Simulation summary

1. rock-salt SrSe: r2SCAN0 theoretical least direct gap 4.69 eV; vs measured: smallest direct gap 4.47 eV (NaCl type, single crystal, 2 K, direct gap at X point)
2. Ba3 Cl1 In1 S4 in I4/mcm, #140: PBE lattice constant a 8.445 Å, lattice constant c 14.551 Å; vs measured: a = 8.361, c = 14.381 Å (296 K, diffraction)